Computed values

r2SCAN+U run on tetragonal CsWF4 (space group P4/mmm, no. 123) finished: largest local moment = 1.47 μ_B, saturation magnetic polarisation J_s = 0.00 T, energy of the lowest non-ferromagnetic order relative to the ferromagnetic state = -69 meV per magnetic atom
r2SCAN run on orthorhombic LuNi4Al (space group Cmmm, no. 65) finished: K_0 = 159 GPa
r2SCAN run on monoclinic Sr4FeBe(CN)4 (space group C2/m, no. 12) finished: ρ_calc = 3.67 g cm⁻³, energy relative to the most stable decomposition products = 235 meV atom⁻¹, E_coh = 5.12 eV atom⁻¹, total DOS at the Fermi energy = 0.28 per eV per atom
r2SCAN linear response, mean field run on NH4FeS2 (space group C2/m), transition: Néel finished: mean-field T_N from linear-response exchange constants = 2053 K
r2SCAN run on tetragonal CoRh (space group P4/mmm, no. 123) finished: largest local moment = 2.25 μ_B, saturation magnetic polarisation J_s = 1.39 T, spin polarization ratio at the Fermi energy (absolute value) = 54 %, energy of the lowest non-ferromagnetic order relative to the ferromagnetic state = 43.3 meV per magnetic atom
r2SCAN+rVV10 run on triclinic H26Si14C5O25 (space group P1, no. 1) finished: heat of formation = -1.70 eV atom⁻¹
r2SCAN run on hexagonal ScTe (space group P6_3/mmc, no. 194), no spin finished: volume per atom = 25.4 A^3/atom; vs observed: ScTe (P63/mmc): volume 24.71 Å³/atom (293 K, diffraction)
the Wannier-Mott model (on r2SCAN's masses and permittivity) run on monoclinic ordered Sn0.5Ge0.5S (space group Cm, no. 8) finished: E_b (Wannier-Mott) = 0.026 eV, exciton radius in the hydrogenic Wannier-Mott model = 25.2 Å
r2SCAN+U run on monoclinic Li2CrVO4 (space group C2/m, no. 12) finished: ρ_calc = 4.24 g cm⁻³, energy relative to the most stable decomposition products = 2 meV atom⁻¹
r2SCAN+U run on triclinic FeNbBr6 (space group P-1, no. 2) finished: heat of formation = -0.89 eV atom⁻¹
HSE06 run on rhombohedral PtSnBr6 (space group R-3, no. 148) finished: calculated lowest direct bandgap = 1.83 eV
r2SCAN run on tetragonal RuRhZnSb (space group P4/nmm, no. 129) finished: shear modulus G = 67 GPa, Young's modulus = 181 GPa
r2SCAN run on orthorhombic Eu2Pd5AuH (space group Pmmm, no. 47) finished: ρ_calc = 11.61 g cm⁻³, energy relative to the most stable decomposition products = 49 meV atom⁻¹, E_coh = 3.98 eV atom⁻¹, total DOS at the Fermi energy = 1.14 per eV per atom
r2SCAN run on tetragonal YTaO4 (space group I4_1/amd, no. 141) finished: magnetic moment per atom = 0.00 μB per atom
r2SCAN run on Heusler Ru2MnSn finished: ρ_calc = 10.44 g cm⁻³, energy relative to the most stable decomposition products = -96 meV atom⁻¹, E_coh = 4.99 eV atom⁻¹, total DOS at the Fermi energy = 0.61 per eV per atom
r2SCAN run on tetragonal perovskite SrZrO3 finished: ρ_calc = 5.41 g cm⁻³, energy relative to the most stable decomposition products = 10 meV atom⁻¹, E_coh = 6.78 eV atom⁻¹; vs observed: density 5.3 g/cm³ (tetragonal perovskite, 1173 K, theoretical density)